Compound, Symmetry, System, Method, Remark, Maximum zone-center phonon frequency (no LO-TO splitting) [cm^-1], lab value
MgHgSe2, P21/m, -, r2SCAN, without LO-TO splitting, 316, -
HgSc₂Se₄ (mercury scandium selenide), "P4̄2m, no. 111", on the lattice of HgGa2Se4, PBEsol, without LO-TO splitting, 313, -
alpha-PbO, P4/nmm, +1.5% biaxial strain in the (110) plane, LDA, without LO-TO splitting, 423, -
Cd3HgSe4, P-43m, -, Stillinger-Weber (force field), without LO-TO splitting, 252, -
FeScF₆ (iron scandium fluoride), "R3̄, no. 148", on the lattice of FeAuF6, MACE-MPA-0 (machine-learned potential), without LO-TO splitting, 597, -
NiCoO₂ (nickel cobalt oxide), "R3̄m, no. 166", +1.2% biaxial strain in the (0001) plane, HSE06, without LO-TO splitting, 780, -
WSeCl4, P-1, on the lattice of WSCl4, HSE06+D3(BJ), without LO-TO splitting, 397, -
GeSi₇C₂, "R3m, no. 160", -2% biaxial strain in the (0001) plane, PBEsol, without LO-TO splitting, 743, -
BeZn₂S₃ (beryllium zinc sulfide), "Imm2, no. 44", -, PBEsol, without LO-TO splitting, 545, -
intermetallic Mo₃W₂Ru, "P4/mmm, no. 123", -, SevenNet-0 (machine-learned potential), without LO-TO splitting, 192, -
Hf₂S₃Se, "Pm, no. 6", -, vdW-DF3-opt1, without LO-TO splitting, 318, -
Mg₃CdO₄ (magnesium cadmium oxide), "Cmmm, no. 65", at 15 GPa, r2SCAN, without LO-TO splitting, 658, -
Al₃As₂Sb, "I4̄m2, no. 119", at 4 GPa, PBEsol, without LO-TO splitting, 385, -
Pt6Te3Se, R3, -, PBEsol, without LO-TO splitting, 193, -
YGaO2S, P4mm, -, PBEsol, without LO-TO splitting, 555, -
SiC, "P3m1, no. 156", +3% uniaxial strain along [11-20], non-SCC DFTB (tight binding), without LO-TO splitting, 795, "unstrained SiC (3-layer polytype, F-43m): highest zone-centre phonon 795 cm⁻¹ (Raman)"
Zn₂STe, "P3m1, no. 156", -2.4% biaxial strain in the (11-20) plane, r2SCAN, without LO-TO splitting, 342, -
Ge3SSe2, C2/c, -, PET-OMat-S (machine-learned potential), without LO-TO splitting, 178, -
CdHgS₂ (cadmium mercury sulfide), "R3m, no. 160", at 1.5 GPa, PBEsol, without LO-TO splitting, 302, -
CaCrF₆ (calcium chromium fluoride), "R3̄, no. 148", -, r2SCAN, without LO-TO splitting, 633, -
Rb4SSe, P4/mmm, +0.5% biaxial strain in the (001) plane, GAM, without LO-TO splitting, 147, -
ZnHfN₂ (zinc hafnium nitride), "R3̄m, no. 166", -, PBEsol, without LO-TO splitting, 812, -
La2GaSi, Pmc21, -, PBEsol, without LO-TO splitting, 275, -
Li₃NbO₄ (lithium niobium oxide), "I4/mmm, no. 139", -, r2SCAN, without LO-TO splitting, 697, -